Task: estimate the DFT-PBE result for In2Al2As2SbP (#6) (+1% biaxial strain parallel to (100)).
Answer: average volume per atom 27 Å^3/atom

Task: estimate the SCAN result for C40 TaSi2.
Answer: average volume per atom 14 Å^3/atom
Measurements on it find a volume of 14.47 Å³/atom (diffraction).